First-principles data

ordered Mg0.5Hg0.25Zn0.25Sb [No. 4] (temperature: 300) was studied in r²SCAN, where its c-axis lattice thermal conductivity at 300 K from the Boltzmann transport equation with r2SCAN equals 0.61 W m-1 K-1. Within HSE06+D3, InSbS3 [No. 160] is found to have a HSE06-calculated scattering efficiency S of the strongest Raman band above 50 cm⁻¹ of 8302.2 10⁻⁹ per cm and steradian, a total Raman scattering efficiency above 50 cm⁻¹ (HSE06, LO modes excluded) of 31817.4 10⁻⁹ per cm and steradian, an area of the dominant Raman line normalised to that of the whole spectrum, from the HSE06 hybrid functional of 26 % and a maximum phonon frequency ω_max at Γ (HSE06, no NAC) of 310 cm⁻¹. Within r²SCAN, Ba4Ir3O10 [Cmce] is found to have a G of 48 GPa and a Young's modulus of 126 GPa. PaTe5 [No. 63] was studied in vdW-DF-cx, where its volumetric mass density equals 7.92 g/cm3 and its total density of states (TDOS) at E_F equals 0.664 per eV per atom. Tl3LaS3 [No. 148] was studied in r2SCAN+rVV10, where its magnetic moment per atom equals 0.00 μB/atom. When NiO (Fm-3m) is measured, the volume is 9.08 Å³/atom (diffraction). NiO [Fm-3m] was studied in r2SCAN+U+rVV10, where its mean atomic volume equals 9.1 Å3/atom. Within r2SCAN+U, FePt12O16 [No. 202] is found to have a volumetric mass density of 12.30 g/cm3, an energy relative to competing phases of 6 meV per atom and a total density of states (TDOS) at E_F of 0.17 per eV per atom. Ba3PCl3 [Pm-3m] was studied in G₀W₀@r2SCAN, where its minimum direct gap from r²SCAN-based G₀W₀ equals 2.31 eV and its smallest vertical gap minus band gap by single-shot GW on r2SCAN orbitals equals 0.00 eV. Within GGA-PBEsol, W2Be5B4 [No. 69] is found to have a mean atomic volume of 8.5 Å3/atom. Within r2SCAN+rVV10, MgAl2SnSb4 [I-4] is found to have a magnetic moment per atom of 0.00 μB/atom. MgZnNbO2F3 [No. 31] (temperature: 300) was studied in r²SCAN, where its c-axis lattice thermal conductivity at 300 K from the Boltzmann transport equation with r2SCAN equals 8.04 W m-1 K-1. Within r²SCAN, the BeGaAlO4(201) surface [No. 62] is found to have a surface energy of 1.83 J/m^2.